Calculated properties

## ZrSnSe<sub>4</sub>(001) surface (space group P2/m, No. 10), slab: large
the study of adsorption in HSE06+D4 (starting from r2SCAN+rVV10's structures) results
adsorption energy of H by HSE06+D4: 0.18 eV

## Ti<sub>4</sub>C<sub>3</sub> (space group C2/m, No. 12)
DFT-r2SCAN results
magnetic moment: 0.00 μB per atom

## Ca2PbO4 (space group Pbam), (111) surface
DFT-r2SCAN results
surface energy: 1.00 J/m²

## Cu2SnS3 (space group Cc)
r2SCAN+rVV10 results
formation energy: -0.43 eV per atom
expt.: formation enthalpy = -264 kJ/mol (from its formation enthalpy from sulphides)

## CaMnC(001) surface (space group P4/nmm, No. 129)
RPBE results
adsorption energy of N by RPBE: -1.35 eV

## rutile-type IrO<sub>2</sub>
DFT-r2SCAN results
formation energy: -0.95 eV per atom
expt.: formation enthalpy = -240.16 kJ/mol (298 K)

## Ti6CN2 (space group P42/mnm), (113) surface
DFT-r2SCAN results
surface energy: 2.62 J/m²

## Ho<sub>2</sub>NiSi<sub>3</sub>(011) surface (space group Fmmm, No. 69), no spin
DFT-r2SCAN results
surface energy: 1.67 J/m²